DFT results

Calculations on rhombohedral magnesium aluminum tin oxide MgAl2SnO6 in R3 with rigid-ion Morse (force field) yield a volume per atom of 9.8 A^3/atom.
With DFT (r2SCAN), we obtain for trigonal lithium strontium sulfide Li2SrS2 in P-3m1 a volume per atom of 20.4 A^3/atom.
Calculations on monoclinic Rb2LiAgThO4 in Cm with r2SCAN+D4 yield a volume per atom of 17.5 A^3/atom.
Calculations on rhombohedral Ba2NF in R-3m with optB88-vdW yield a volume per atom of 22.8 A^3/atom.
With DFT-PBEsol, we obtain for tetragonal Heusler FeRh2Sb a volume per atom of 14.5 A^3/atom.
Calculations on orthorhombic ordered Ga0.4Al0.6As0.6Sb0.4 in Imm2 (-1.5% equibiaxial strain in (001)) with hybrid DFT (HSE06) yield a volume per atom of 24.9 A^3/atom.
With DFT-PBEsol, we obtain for hexagonal TiHfCAs in P-6m2 a volume per atom of 14.2 A^3/atom.
Calculations on orthorhombic Al2PSbO8 in Cmmm with DFT (LDA) yield a volume per atom of 8.9 A^3/atom.
With DFT-PBEsol, we obtain for tetragonal SrHg2In2 intermetallic in I4/mmm a volume per atom of 26.5 A^3/atom.
With PET-OMat-S (machine-learned potential), we obtain for AuTi2As3 in P-4m2 a volume per atom of 17.7 A^3/atom.
With PET-OMat-S (machine-learned potential), we obtain for trigonal GaAl5N5Sb in P3m1 a volume per atom of 14.0 A^3/atom.
With WC, we obtain for CsLiSeO4 in F-43m a volume per atom of 19.8 A^3/atom.
With DFT (r2SCAN), we obtain for rhombohedral ordered In0.6Al0.4P0.4As0.6 in R3m (+1% equibiaxial strain in (0001)) a volume per atom of 25.5 A^3/atom.
Calculations on rhombohedral Sb3Se2 in R-3m (-3.6% equibiaxial strain in (0001)) with DFT-PBEsol yield a volume per atom of 26.1 A^3/atom.
With DFT-PBEsol, we obtain for orthorhombic Ti4Mo3Ir intermetallic in Pmmm a volume per atom of 15.0 A^3/atom.
With DFT-PBEsol, we obtain for MgGa2Se2Te2 in C2 (-1% biaxial strain in the (100) plane) a volume per atom of 27.9 A^3/atom.
Calculations on GeAs4STe6 in P-3m1 with rVV10 yield a volume per atom of 28.1 A^3/atom.
Calculations on Cd2MgSe3 in Imm2 with DFT-PBEsol yield a volume per atom of 27.5 A^3/atom.
Calculations on Sr2IrPtN2 in Pmmm with DFT (r2SCAN) yield a volume per atom of 18.7 A^3/atom.
With DFT (LDA), we obtain for monoclinic cesium copper selenide CsCuSe in P2_1/m a volume per atom of 33.6 A^3/atom.
With DFT (r2SCAN), we obtain for Ti2VAu in P42/mmc a volume per atom of 15.6 A^3/atom.
With PET-OMAD-S (machine-learned potential), we obtain for LuNaSSe in R-3m a volume per atom of 23.2 A^3/atom.
With MACE-MPA-0 (machine-learned potential), we obtain for tetragonal RbK4CuO2Se in P4/mmm a volume per atom of 28.6 A^3/atom.
With DFT-PBEsol, we obtain for tetragonal NiAu4Cu intermetallic in P4/mmm a volume per atom of 15.0 A^3/atom.
Calculations on trigonal ordered In0.5Ga0.5N in P3m1 (-1% strain applied along the [0001] axis) with r2SCANh yield a volume per atom of 13.3 A^3/atom.
Calculations on monoclinic Cd3Ga3Sb3SeS2 in Cm with DFT (r2SCAN) yield a volume per atom of 27.7 A^3/atom.
Calculations on orthorhombic BaBiO2Cl in Cmcm with DFT (r2SCAN) yield a volume per atom of 22.1 A^3/atom.
Calculations on wurtzite InSb in P63mc (-0.75% uniaxial strain along [0001]) with hybrid DFT (HSE06) yield a volume per atom of 34.9 A^3/atom. Measurements on unstrained InSb (F-43m) find a volume of 33.85 Å³/atom (diffraction).
Calculations on Au2ZnGeS4 in I-42m with SG4 yield a volume per atom of 20.6 A^3/atom.
Calculations on tetragonal AuNiSn4 intermetallic in P4/mmm with AM05 yield a volume per atom of 22.2 A^3/atom.
With DFT-PBEsol, we obtain for tetragonal ordered LaRuSi0.75Ge0.25 in I4mm (P = 0.5 GPa) a volume per atom of 20.8 A^3/atom.
Calculations on cubic LiYPtPb intermetallic in F-43m with DFT (r2SCAN) yield a volume per atom of 19.6 A^3/atom.